Simulation summary

| formula | space group | system | method | remark | result | measured |
|---|---|---|---|---|---|---|
| Rb2Mg2PSb | P4mm | - | BLYP | - | E_f -0.68 eV per atom | - |
| In5P2As3 | Imm2 | - | OFR2 | - | E_f -0.31 eV per atom | - |
| SiC (carborundum) | I2_12_12_1, orthorhombic | - | r2SCAN | - | frequency of the lowest Γ-point optical mode (negative values denote imaginary frequencies) 253.2 cm^-1 | - |
| orthorhombic lanthanum orthotantalate | - | - | r2SCAN | - | frequency of the lowest Γ-point optical mode (negative values denote imaginary frequencies) 54.43 cm^-1; mean high-frequency relative permittivity 4.692; static refractive index n(0) averaged over directions 2.166 | LaTaO4 (monoclinic P21/c): electronic permittivity = 4.63 (ceramic, 300 K, infrared reflectivity fit) |
| Cs2AuCl | R-3m, rhombohedral | - | PBEsol | - | E_f -1.07 eV per atom | - |
| KRb3Sr4Bi4 | I4mm | - | r2SCAN | without LO-TO splitting | ω_max(Γ) 145 cm^-1 | - |
| Ta3In | Pm-3n, cubic | - | r2SCAN | - | E_f 0.08 eV per atom | - |
| Y2ScInN4 | Cmmm, orthorhombic | at p = 2 GPa | mBJ | - | theoretical VBM–CBM gap 1.81 eV | - |
| Ga2AlAs3 | P3m1 | +1.2% biaxial strain in the (0001) plane | PBEsol | without LO-TO splitting | ω_max(Γ) 368 cm^-1 | - |
| Mg2SnSiN4 | I-42m | - | r2SCAN | - | hole conductivity effective mass (directional harmonic mean) 1.377 m_0 | - |
| Ca3GeO | Imma | - | SevenNet-0 (machine-learned potential) | - | E_f -1.60 eV per atom | - |
| VO3 | R-3m, rhombohedral | - | HSE06 | - | magnetic moment 0.25 Bohr magnetons per atom | - |
| Rb6Au2IBr3 | C2 | - | r2SCAN | - | frequency of the lowest Γ-point optical mode (negative values denote imaginary frequencies) 32.09 cm^-1; mean high-frequency relative permittivity 2.807; static refractive index n(0) averaged over directions 1.675 | - |
| Fr2CuAgTiSe4 | C222, orthorhombic | - | HSE06 | - | theoretical minimum direct band gap 2.782 eV | - |
| Ti2Sn | Cmmm, orthorhombic | - | SG4 | - | mean density of states in a window of roughly ±0.2 eV centred on EF 1.056 states/eV per atom | - |
| rock-salt sodium bromide | Fm-3m, cubic | uniaxial strain ε = -2% along [110] | PET-OMAD-S+D3(BJ) (machine-learned potential) | - | volume 24.3 Å^3/atom | unstrained NaBr (Fm-3m): volume = 26.65 Å³/atom (305 K, diffraction) |
| Au3GeBi2 | I4/mmm, tetragonal | - | HSE12s | without LO-TO splitting | ω_max(Γ) 193 cm^-1 | - |
| RbTaSI2Cl2 | C2, monoclinic | - | PET-OMAD-S (machine-learned potential) | - | E_f -1.22 eV per atom | - |
| InB2P2Sb | P3m1 | - | LDA | - | E_f 0.22 eV per atom | - |
| LaZnAl | P-6m2, hexagonal | - | r2SCAN | - | mean density of states in a window of roughly ±0.2 eV centred on EF 0.857 states/eV per atom; Fermi velocity averaged over the Fermi surface 3.465 10⁵ m/s; intraband plasma frequency ωp (isotropic average) 3.701 eV; Drude plasma frequency for light polarized in the basal plane 3.460 eV; Drude plasma energy ħω_p along the c axis 4.141 eV; ⟨ρλ⟩ (orientational average) 15.25 10⁻¹⁶ Ω m² | - |
| InAl2PAs2 | I-4m2 | -1% uniaxial strain along [110] | HSE06 | - | theoretical minimum direct band gap 2.037 eV | - |
| TaNbRu3 | Cmcm, orthorhombic | - | optB88-vdW | - | E_f -0.17 eV per atom | - |
| ZrTiN2O | Fmm2, orthorhombic | - | r²SCAN+D3(BJ)-ATM | - | mean high-frequency relative permittivity 6.458; static refractive index n(0) averaged over directions 2.541 | - |
| BaAgCuAs2 | I-4m2, tetragonal | - | PBEsol | - | mean density of states in a window of roughly ±0.2 eV centred on EF 0.421 states/eV per atom; intraband plasma frequency ωp (isotropic average) 3.192 eV; Drude plasma frequency for light polarized in the basal plane 3.200 eV; Drude plasma energy ħω_p along the c axis 3.174 eV; ⟨ρλ⟩ (orientational average) 22.96 10⁻¹⁶ Ω m²; bulk resistivity × MFP, basal plane 23.81 10⁻¹⁶ Ω m² | - |
| InSbS4 | I-4, tetragonal | - | PBEsol | without LO-TO splitting | ω_max(Γ) 362 cm^-1 | - |
| Cs2NaInBr6 | Fm-3m, cubic | - | WC | - | volume 34.1 Å^3/atom | - |
| ScAsO4 (scandium orthoarsenate) | Pbcn, orthorhombic | - | HISS | - | CBM effective mass 1.89 m_0 | - |
| Rh3Ir | Pm-3m, cubic | - | optB86b-vdW | - | E_f -0.01 eV per atom | - |
| BaIn2SnO6 | R3, rhombohedral | - | r²SCAN+D3(BJ) | - | hole conductivity effective mass (directional harmonic mean) 2.372 m_0 | - |
| ZrRuAl2 | F-43m, cubic | - | PET-OMAD-S (machine-learned potential) | - | volume 15.8 Å^3/atom | - |
| Be2Al2Si2P5N | P1, triclinic | - | M08-HX | - | theoretical minimum direct band gap 4.246 eV | - |
| Mg3ZnCd | Imm2, orthorhombic | at p = 2 GPa | PET-OMat-S (machine-learned potential) | - | volume 20.5 Å^3/atom | - |